{"formula": "MgCu4Sn-type MgNi4Y", "case": "-1% uniaxial strain parallel to [110]", "xc": "PET-OMat-S (machine-learned potential)", "volume per atom [Å^3/atom]": 14.1}
{"formula": "TiCo5", "sg": "F-43m", "xc": "LDA", "volume per atom [Å^3/atom]": 11.0}
{"formula": "CGaHf2", "sg": "R3m", "xc": "PBEsol", "volume per atom [Å^3/atom]": 15.9}
{"formula": "NiO4Zn2", "sg": "Imma", "case": "(010) in-plane biaxial strain of -2.25%", "xc": "SevenNet-0 (machine-learned potential)", "volume per atom [Å^3/atom]": 10.4}
{"formula": "AlAuSeTe", "sg": "P4mm", "case": "at 2 gigapascals", "xc": "PBEsol", "volume per atom [Å^3/atom]": 21.2}
{"formula": "Fe5Nb4Sc", "sg": "P4/mmm", "case": "-1.2% uniaxial strain parallel to [100]", "xc": "PBEsol", "volume per atom [Å^3/atom]": 13.9}
{"formula": "Li2O", "sg": "Pnma", "case": "at 16 gigapascals", "xc": "HSE06", "volume per atom [Å^3/atom]": 6.6, "measured": "Li2O (Fm-3m) at ambient pressure: volume = 8.22 Å³/atom (diffraction)"}
{"formula": "Cu2In3Ni6Pd", "sg": "P3m1", "xc": "PET-OMat-S (machine-learned potential)", "volume per atom [Å^3/atom]": 13.7}
{"formula": "Cs2O3S", "sg": "P-3m1", "xc": "PBEsol", "volume per atom [Å^3/atom]": 23.0}
{"formula": "SSb2Te2", "sg": "Cm", "case": "at 6 gigapascals", "xc": "LDA", "volume per atom [Å^3/atom]": 24.8}
{"formula": "Mo2S2Te4W", "sg": "P3m1", "case": "+2% uniaxial strain parallel to [11-20]", "xc": "PET-OMAD-S+D3(BJ) (machine-learned potential)", "volume per atom [Å^3/atom]": 21.5}
{"formula": "AgAl3Ti", "sg": "P3m1", "case": "at 10 gigapascals", "xc": "PBEsol", "volume per atom [Å^3/atom]": 16.3}
{"formula": "Co4Fe3Ga", "sg": "P4/mmm", "xc": "PET-OMat-S (machine-learned potential)", "volume per atom [Å^3/atom]": 11.7}
{"formula": "IrF4", "sg": "Fdd2", "case": "at 7.5 GPa", "xc": "r²SCAN", "volume per atom [Å^3/atom]": 11.3}
{"formula": "Y9Al3SO2", "sg": "P-3m1", "case": "+1.5% uniaxial strain along [0001]", "xc": "r²SCAN", "volume per atom [Å^3/atom]": 23.0}
{"formula": "GeHfO4", "sg": "Cmmm", "case": "(100) in-plane biaxial strain of -3.6%", "xc": "WC", "volume per atom [Å^3/atom]": 10.5, "measured": "unstrained GeHfO4 (I41/a): volume = 10.34 Å³/atom (diffraction)"}
{"formula": "CaO3W", "sg": "Imma", "xc": "PBEsol", "volume per atom [Å^3/atom]": 11.9}
{"formula": "Ni7W", "sg": "Fm-3m", "case": "+1.6% uniaxial strain parallel to [111]", "xc": "PBEsol", "volume per atom [Å^3/atom]": 11.1}
{"formula": "Mn4FePt3", "sg": "Pmmm", "xc": "SevenNet-l3i5 (machine-learned potential)", "remark": "doubtful: it relaxed to a cell whose proportions differ from the given one's by over 8%", "volume per atom [Å^3/atom]": 14.3}
{"formula": "AsCa", "sg": "P-62m", "case": "+1% uniaxial strain parallel to [0001]", "xc": "MACE-MPA-0 (machine-learned potential)", "volume per atom [Å^3/atom]": 26.7, "measured": "unstrained AsCa (P-62m): volume = 26.39 Å³/atom (diffraction)"}
{"formula": "Ga4In3PtSr2", "sg": "P-4m2", "xc": "optB88-vdW", "volume per atom [Å^3/atom]": 24.4}
{"formula": "AuMn2RuSb2", "sg": "P-4m2", "case": "+3% uniaxial strain parallel to [110]", "xc": "PBEsol", "volume per atom [Å^3/atom]": 19.4}
{"formula": "La2Ni3Pt", "sg": "R-3m", "xc": "WC", "volume per atom [Å^3/atom]": 16.9}
{"formula": "Ca2O8Ru3", "sg": "C2/m", "xc": "MACE-MPA-0 (machine-learned potential)", "volume per atom [Å^3/atom]": 12.8}